* InSbSTe$_2$ in R3m: PBE+D3(BJ) (remark: without LO-TO splitting) highest zone-center phonon frequency 195 cm-1
* ordered W$_{0.5}$Mo$_{0.5}$ in R3: PBE density of states within about 0.2 eV of the Fermi level 0.423 states/eV per atom
* Gd2NiP2 in P63/mmc: PBE+U net magnetic moment 2.84 μB/atom
* face-centered cubic actinium: PBEsol calculated band gap 0.00 eV
* Ba2SrSi6 in P-3m1, +1.5% biaxial strain in the (10-10) plane: PBEsol volume 24.5 Å³/atom
* InAlPSb in P3m1: PBEsol elastic constant C44 22.59 GPa, Poisson's ratio (Hill average) 0.290, Vickers hardness (empirical estimate) 4.334 GPa, longitudinal speed of sound in a polycrystal 4.645 km/s, transverse speed of sound in a polycrystal 2.527 km/s, elastic Debye temperature 279.1 K
* SiC3O8 in C2: PBEsol formation energy -1.41 eV/atom
* chromium diiodide in P2$_1$, biaxially strained by +1.5% in the (010) plane: HSE06 largest spin moment on one atom 3.820 μB; vs measured: unstrained CrI2 (Cmc21): ordered moment = 2.95 μB (for Cr, 8 K, time-of-flight neutron powder diffraction)
* TiO2 in P42/mnm, on the lattice of SnO2: MACE-MPA-0 (machine-learned potential) lowest optical phonon at the zone centre (negative if imaginary) -325.1 cm⁻¹
* bct carbon in I4/mmm: GFN1-xTB (tight binding) volume 5.9 Å³/atom; vs measured: C (Fd-3m): volume = 5.67 Å³/atom (313 K, diffraction)
* Ti$_2$FeRh$_5$B$_2$ in P4/mbm: PBE lattice constant a 9.056 Å, lattice constant c 3.101 Å; vs measured: a = 9.083, c = 3.013 Å (298 K)
* Y$_2$ScAlN$_4$ in R$\bar{3}$m, biaxially strained by +1.5% in the (10$\bar{1}$0) plane: RPBE calculated smallest direct gap 1.350 eV
* HfTi3O8 in P-42m, on the lattice of HfZr3O8: PBEsol mean distance to the nearest neighbour 1.950 Å, mean distance from the Ti site to its first shell of neighbours 2.114 Å
* TlO$_4$Cl in F$\bar{4}$3m: HSE06@PBE calculated band gap 6.22 eV
* TaGe in F$\bar{4}$3m: PET-OMat-S (machine-learned potential) volume 24.9 Å³/atom
* NaLiSO in P3m1: PBE (remark: doubtful: the gap is so narrow that the bands may be inverted) hole mass (harmonic mean over directions) 1.116 m_e